DFT results

At the BEEF-vdW level, AgLaSb2 (P4/nmm, tetragonal) shows an energy of formation of -0.7 eV/atom. According to optB86b-vdW, body-centered cubic vanadium metal has a bulk modulus of 191 GPa. When V (Im-3m) is measured, the bulk modulus is 155 GPa (298 K). At the PBE level, dilithium metasilicate (Li2SiO3) (Cmc21, orthorhombic) shows a volume of 10 Å³/atom. Experiment gives it a volume of 9.83 Å³/atom (298 K, diffraction). At the r2SCAN level, D03 Fe3Ga (Fm-3m, cubic) shows a net moment of 1.9 μB/atom. According to BEEF-vdW, Ga3Sc5 (P63/mcm, hexagonal) has a volume of 21 Å³/atom. At the BEEF-vdW level, potassium trihydrogen selenite (KH3Se2O6) (Pbcn, orthorhombic) shows a volume of 15 Å³/atom. According to vdW-DF3-opt2, EuKS4Si (P21, monoclinic) has an energy of formation of -1.4 eV/atom. According to rev-vdW-DF2, full-Heusler Ru2SiV (remark: in its own antiferromagnetic order) has a net moment of 0.0 μB/atom. At the PBE0 level, yttrium vanadate (YVO4) (I41/amd, tetragonal) shows a highest phonon at Γ with LO-TO splitting of 993 cm⁻¹. According to B3LYP, Tl2BiP2S7 (C2/c) (remark: it relaxed far from the starting structure) has an energy of formation of -0.4 eV/atom. According to r2SCAN+D3, HoPt3 (Pm-3m) has a volume of 17 Å³/atom. Experimentally, it has a volume of 16.78 Å³/atom (diffraction). At the HSE06, corrected for spin-orbit coupling level, BFeO4Pb (Pnma, orthorhombic) shows a calculated band gap of 3.5 eV.